DFT results

- AlIn5As6 (P3m1, no. 156), -2.25% uniaxial strain along [1-100]: PET-MAD-S 1.6+D3(BJ) (machine-learned potential) V/N 26.8 A^3/atom
- Ag3Pt2 (R-3m, no. 166): PET-OMat-S (machine-learned potential) G_H 47.90 GPa, VRH Young's modulus 129.2 GPa, elastic stiffness c11 245.7 GPa, elastic stiffness c12 105.6 GPa, elastic stiffness c13 91.02 GPa, elastic stiffness c33 219.1 GPa
- lithium hexafluorogermanate (P-31m, no. 162): TM E_form -2.82 eV/atom
- Pt2BaAs2 (I4/mmm, no. 139): LDA V/N 20.6 A^3/atom
- carbon (Fd-3m, no. 227), +2.25% shear strain between [001] and [110]: PBEsol ε_s 5.9; vs experimental value: unstrained C (Fd-3m): static permittivity = 5.7 (roughly)
- Al3InP3As (P3m1, no. 156), on the lattice of InGa3P3As: PET-MAD-S 1.6 (machine-learned potential) (remark: without LO-TO splitting) highest optical phonon frequency at Γ 462 cm⁻¹
- BiSrO3 (R-3, no. 148): BLYP (remark: doubtful: it includes the strain energy of another functional's geometry) E_form -1.81 eV/atom
- Cd4SSeTe2 (I-42m), on the lattice of Hg4SSeTe2: r2SCAN mean distance to the closest neighbouring atom 2.668 Å, ⟨d⟩ from the Cd site to its 4 NNs 2.738 Å
- Eu3MgSe2Te2 (R3m): PBEsol+U magnetic moment per atom 2.62 μ_B/atom
- trigonal silver fulminate (AgNCO) (R-3, no. 148): PBEsol (remark: without LO-TO splitting) highest optical phonon frequency at Γ 2147 cm⁻¹
- RaPdO3 (P63mc): r2SCAN E_form -1.61 eV/atom
- SnW3 (Pm-3n, no. 223): rev-vdW-DF2 E_form 0.36 eV/atom
- lithium tetraiodogallate (I-4, no. 82): PBEsol (remark: doubtful: it relaxed to a cell whose proportions differ from the given one's by over 8%) V/N 38.9 A^3/atom
- GeSi11C2 (R3m, no. 160), -1.6% uniaxial strain along [0001]: r2SCAN (remark: without LO-TO splitting) highest optical phonon frequency at Γ 755 cm⁻¹
- SrCa2Se3 (P-3m1): HSE06 V/N 27.7 A^3/atom
- LaMnSbO6 (P312): HSE06 E_form -2.21 eV/atom
- Al3In2As3P2 (R3m, no. 160), at 4.5 GPa: MS-B86bl V/N 23.1 A^3/atom
- LuRhH6 (R-3m): r2SCAN hole conductivity effective mass (directional harmonic mean) 0.239 mₑ, G_H 47.06 GPa, VRH Young's modulus 119.4 GPa, elastic stiffness c11 169.6 GPa, elastic stiffness c12 45.18 GPa
- ScZrV2Sb2 (I4mm): HSE06 V/N 19.1 A^3/atom
- YScSe2O6F2 (Pm): r2SCAN density ρ 3.801 g/cc, mean distance to the closest neighbouring atom 1.836 Å, unit-cell edge length a 4.248 Å, lattice constant b 6.841 Å, unit cell dimension c 6.420 Å, interaxial angle β in the conventional cell 94.61 deg
- Al2GaInB2Sb6 (Cm, no. 8): r2SCAN+SOC (remark: doubtful: it includes the strain energy of another functional's geometry) mixing enthalpy with respect to P3m1 InAlBSb3 and P3m1 GaAlBSb3 4.699 meV per atom
- V3TiCN3 (Pm-3m, no. 221): SevenNet-l3i5 (machine-learned potential) bulk elastic modulus 286 GPa
- GaAgY2 (Amm2, no. 38): MACE-MPA-0 (machine-learned potential) bulk elastic modulus 53 GPa
- AgCu3Ba2O4 (C2/m, no. 12): PBEsol (remark: without LO-TO splitting) highest optical phonon frequency at Γ 622 cm⁻¹